DFT results

When CoCuF6 [Pnn2, no. 34] is calculated with r2SCAN meta-GGA, the average volume per atom is 10.6 Å3/atom.
When yttrium(III) telluride [P-31m, no. 162] is calculated with DFT (PBE), the average volume per atom is 38.2 Å3/atom.
When KHf4S8 [F-43m] is calculated with DFT (PBE), the average volume per atom is 25.1 Å3/atom.
When As2PtZr2 [P63/mmc, no. 194] is calculated with r2SCAN meta-GGA, the average volume per atom is 19.2 Å3/atom.
We ran r2SCAN meta-GGA on B4NbW3 [P4/mmm, no. 123] and found that its average volume per atom is 11.3 Å3/atom.
Experimentally, LaCuOSe (P4/nmm) has a volume of 18.19 Å³/atom (diffraction). We ran r²SCAN+rVV10 on LaCuOSe [P4/nmm] and found that its average volume per atom is 17.8 Å3/atom.
When Br5Cs2SrTl [P21/m, no. 11] is calculated with r²SCAN+rVV10, the average volume per atom is 38.3 Å3/atom.
We ran r2SCAN meta-GGA on ZnFe2TcO6 [R3] and found that its average volume per atom is 10.4 Å3/atom.
We ran r2SCAN meta-GGA on Al2CrSe4 [P42/mnm, no. 136] and found that its average volume per atom is 26.1 Å3/atom.
When BRe2W [Pnma, no. 62] (treated as non-magnetic) is calculated with r2SCAN meta-GGA, the average volume per atom is 12.6 Å3/atom.
In the lab, CoF3 (R-3c) shows a volume of 12.09 Å³/atom (diffraction). When cobalt trifluoride [C2221, no. 20] is calculated with r²SCAN+U, the average volume per atom is 11.2 Å3/atom.
When BeRh2Ti [Fm-3m, no. 225] is calculated with r2SCAN meta-GGA, the average volume per atom is 12.7 Å3/atom.